Simulation summary

compound  space group  case  method  remark  result  experiment
TiTa2NbC4  I-4m2  -  PBE  -  mean density of states in a window of roughly ±0.2 eV centred on EF 0.319 states/eV per atom  -
rhombohedral antimony  R-3m, #166  at 2 GPa  PBEsol+SOC  doubtful  mean density of states in a window of roughly ±0.2 eV centred on EF 0.106 states/eV per atom  -
Nb2AlC MAX phase  P63/mmc  -  PBEsol  -  mean density of states in a window of roughly ±0.2 eV centred on EF 0.394 states/eV per atom  -
AuGa2  Fm-3m, #225  -  PBE  -  mean density of states in a window of roughly ±0.2 eV centred on EF 0.308 states/eV per atom; average vF 11.18 10⁵ m/s  -
3R-calcium disilicide  -  -  PBEsol  -  mean density of states in a window of roughly ±0.2 eV centred on EF 0.251 states/eV per atom; average vF 4.099 10⁵ m/s; orientationally averaged unscreened plasma frequency 2.430 eV; ωp (basal plane) 2.155 eV; unscreened plasma frequency along c 2.903 eV; mean ρ0 × λ over crystal directions 37.90 10⁻¹⁶ Ω m²  -
NbAlN2  P3m1  on the lattice of WAlN2  LDA  -  mean density of states in a window of roughly ±0.2 eV centred on EF 0.519 states/eV per atom; average vF 2.411 10⁵ m/s  -
palladium ditelluride (PdTe2)  P-3m1, #164  -4.5% uniaxial strain along [11-20]  LDA  -  mean density of states in a window of roughly ±0.2 eV centred on EF 0.476 states/eV per atom; average vF 6.930 10⁵ m/s  -
ZrTiGe  R3m, #160  -  r²SCAN  -  mean density of states in a window of roughly ±0.2 eV centred on EF 0.493 states/eV per atom; average vF 2.328 10⁵ m/s  -
LuIn3  Pm-3m, #221  -  PBE  -  mean density of states in a window of roughly ±0.2 eV centred on EF 0.423 states/eV per atom  -
TaTiMo2  Cmm2, #35  -  revPBE  -  mean density of states in a window of roughly ±0.2 eV centred on EF 1.091 states/eV per atom; average vF 3.770 10⁵ m/s  -
W2Al3  I4/mmm  -  WC  -  mean density of states in a window of roughly ±0.2 eV centred on EF 0.476 states/eV per atom  -
CaAuSb  F-43m  on the lattice of CaAuBi  WC  -  mean density of states in a window of roughly ±0.2 eV centred on EF 0.088 states/eV per atom  -
titanium monosulfide (TiS)  P-6m2, #187  -  r²SCAN  -  mean density of states in a window of roughly ±0.2 eV centred on EF 0.153 states/eV per atom; average vF 2.436 10⁵ m/s  -
Zr2VCN2  P3m1, #156  -  r²SCAN  -  mean density of states in a window of roughly ±0.2 eV centred on EF 0.391 states/eV per atom; orientationally averaged unscreened plasma frequency 4.154 eV; ωp (basal plane) 4.514 eV; unscreened plasma frequency along c 3.318 eV; mean ρ0 × λ over crystal directions 12.69 10⁻¹⁶ Ω m²; basal-plane ρλ 10.49 10⁻¹⁶ Ω m²  -
AlB2-type ZrB2  P6/mmm  -  PBE  -  mean density of states in a window of roughly ±0.2 eV centred on EF 0.100 states/eV per atom; G_Hill 232.4 GPa; VRH Young's modulus 526.6 GPa; C11 565.4 GPa; C12 54.39 GPa; C13 120.6 GPa  shear modulus = 221 GPa, Young's modulus = 503 GPa (297 K), C11 = 567.8 GPa (single crystal, 300 K), C12 = 56.9 GPa (single crystal, 300 K), C13 = 120.5 GPa (single crystal, 300 K)
MgNiAs  F-43m, #216  -  LDA  -  mean density of states in a window of roughly ±0.2 eV centred on EF 0.503 states/eV per atom; average vF 5.998 10⁵ m/s; G_Hill 46.72 GPa; VRH Young's modulus 123.0 GPa; C11 172.9 GPa; C12 81.12 GPa  -
strontium monosilicide (SrSi)  Cmcm, #63  -  PBE+D3(BJ)  -  mean density of states in a window of roughly ±0.2 eV centred on EF 0.375 states/eV per atom; average vF 3.563 10⁵ m/s  -
InVNAs  R3m, #160  -  PBEsol  doubtful  mean density of states in a window of roughly ±0.2 eV centred on EF 0.793 states/eV per atom; average vF 3.611 10⁵ m/s  -
MgPdSb  F-43m, #216  on the lattice of MgNiSb  WC  -  mean density of states in a window of roughly ±0.2 eV centred on EF 0.357 states/eV per atom; average vF 9.039 10⁵ m/s  -
TaReMoP3  P-6, #174  -  PBE  -  mean density of states in a window of roughly ±0.2 eV centred on EF 0.350 states/eV per atom  -
CaNi2  Fd-3m, #227  on the lattice of CaPd2  revPBE  -  mean density of states in a window of roughly ±0.2 eV centred on EF 1.080 states/eV per atom; spin polarization P close to the Fermi level -32.34 %; largest on-site spin moment 0.279 Bohr magnetons  -
WNbAlC  P-6m2, #187  -  PBE  -  mean density of states in a window of roughly ±0.2 eV centred on EF 0.386 states/eV per atom  -
Ta3WC2  P3m1, #156  -  RPBE  -  mean density of states in a window of roughly ±0.2 eV centred on EF 0.311 states/eV per atom  -
purple plague (AuAl2)  -  -  PBEsol  -  mean density of states in a window of roughly ±0.2 eV centred on EF 0.303 states/eV per atom; average vF 10.88 10⁵ m/s; orientationally averaged unscreened plasma frequency 7.604 eV; mean ρ0 × λ over crystal directions 10.14 10⁻¹⁶ Ω m²  -
delta-titanium nitride  -  -  PBEsol  -  mean density of states in a window of roughly ±0.2 eV centred on EF 0.403 states/eV per atom; average vF 7.316 10⁵ m/s; G_Hill 205.1 GPa; VRH Young's modulus 501.8 GPa; C11 651.3 GPa; C12 127.6 GPa  shear modulus = 192 GPa (cubic), Young's modulus = 440 GPa, C11 = 625 GPa (cubic), C12 = 165 GPa (cubic)
LiHg  Pm-3m, #221  on the lattice of LiPb  PBEsol  -  mean density of states in a window of roughly ±0.2 eV centred on EF 0.360 states/eV per atom; average vF 10.70 10⁵ m/s  -
ω-titanium  -  -1.5% biaxial strain in the (0001) plane  PBEsol  -  mean density of states in a window of roughly ±0.2 eV centred on EF 0.945 states/eV per atom; average vF 2.546 10⁵ m/s; orientationally averaged unscreened plasma frequency 3.651 eV; ωp (basal plane) 3.665 eV; unscreened plasma frequency along c 3.623 eV; mean ρ0 × λ over crystal directions 12.10 10⁻¹⁶ Ω m²  unstrained Ti (P63/mmc): plasma energy = 2.52 eV (Drude fit by eye to infrared optical constants)
Hf2TiN3  P-3m1, #164  -  WC  -  mean density of states in a window of roughly ±0.2 eV centred on EF 0.336 states/eV per atom  -
hexagonal close-packed yttrium  -  -  r²SCAN  -  mean density of states in a window of roughly ±0.2 eV centred on EF 1.874 states/eV per atom; average vF 2.804 10⁵ m/s  -
TaRuCN  P3m1  -  PW91  -  mean density of states in a window of roughly ±0.2 eV centred on EF 0.349 states/eV per atom; average vF 5.849 10⁵ m/s  -
α-scandium  -  -  PW91  -  mean density of states in a window of roughly ±0.2 eV centred on EF 1.998 states/eV per atom; average vF 2.288 10⁵ m/s  -
SrAl2Ge2  P-3m1, #164  on the lattice of CaAl2Ge2  RPBE  -  mean density of states in a window of roughly ±0.2 eV centred on EF 0.129 states/eV per atom  -